DFT results

Within r²SCAN+D3(BJ), C14H8S6 [P21/c] (remark: without LO-TO splitting) is found to have a highest phonon wavenumber at q = 0 (without LO–TO splitting) of 3262 1/cm.

Within MACE-MPA-0 (machine-learned potential), Al6MnGe2 [P-62m] (remark: without LO-TO splitting) is found to have a highest phonon wavenumber at q = 0 (without LO–TO splitting) of 307 1/cm.

Within MACE-MPA-0 (machine-learned potential), AgNi4Ir [P3m1] (remark: without LO-TO splitting) is found to have a highest phonon wavenumber at q = 0 (without LO–TO splitting) of 260 1/cm.

Within SevenNet-0+D3(BJ) (machine-learned potential), Li2SrS2 [I4_1/amd] (remark: without LO-TO splitting) is found to have a highest phonon wavenumber at q = 0 (without LO–TO splitting) of 529 1/cm.

Mg2SiSe4 [P-3m1] was studied in MACE-MPA-0 (machine-learned potential) (remark: without LO-TO splitting), where its highest phonon wavenumber at q = 0 (without LO–TO splitting) equals 426 1/cm.

Fe4NiAl5 [P4/mmm] was studied in MACE-MPA-0 (machine-learned potential) (remark: without LO-TO splitting), where its highest phonon wavenumber at q = 0 (without LO–TO splitting) equals 316 1/cm.

YAlCo [Pnma] was studied in PET-OMat-S (machine-learned potential) (remark: without LO-TO splitting), where its highest phonon wavenumber at q = 0 (without LO–TO splitting) equals 326 1/cm.

LaSi4C4 [P-6m2] was studied in PET-OMAD-S (machine-learned potential) (remark: without LO-TO splitting), where its highest phonon wavenumber at q = 0 (without LO–TO splitting) equals 1029 1/cm.

Al2Cu2PtRu [Fmm2] was studied in PET-OMAD-S (machine-learned potential) (remark: without LO-TO splitting), where its highest phonon wavenumber at q = 0 (without LO–TO splitting) equals 379 1/cm.

Within DFT-r2SCAN, Cs2SiF6 [Fm-3m] (remark: without LO-TO splitting) is found to have a highest phonon wavenumber at q = 0 (without LO–TO splitting) of 719 1/cm. As measured, it has a highest zone-centre phonon of 723 cm⁻¹ (powder, infrared absorption in Nujol mull).

Within EAM (force field), NiPt2Co5 [R3m] (remark: without LO-TO splitting) is found to have a highest phonon wavenumber at q = 0 (without LO–TO splitting) of 296 1/cm.

Au2Ba3P4 [C2/m] was studied in PET-OMat-S (machine-learned potential) (remark: without LO-TO splitting), where its highest phonon wavenumber at q = 0 (without LO–TO splitting) equals 379 1/cm.

Within DFT-r2SCAN, Mn2O3 [Ia-3] (remark: without LO-TO splitting) is found to have a highest phonon wavenumber at q = 0 (without LO–TO splitting) of 597 1/cm.

Within PET-MAD-S 1.6 (machine-learned potential), Cd6STeSe4 [C2/m] (remark: without LO-TO splitting) is found to have a highest phonon wavenumber at q = 0 (without LO–TO splitting) of 212 1/cm.

Cu2AgPSe4 [P-42m] was studied in MACE-MPA-0 (machine-learned potential) (remark: without LO-TO splitting), where its highest phonon wavenumber at q = 0 (without LO–TO splitting) equals 368 1/cm.

AlCdPS [R3m] was studied in PET-OMAD-S (machine-learned potential) (remark: without LO-TO splitting), where its highest phonon wavenumber at q = 0 (without LO–TO splitting) equals 420 1/cm.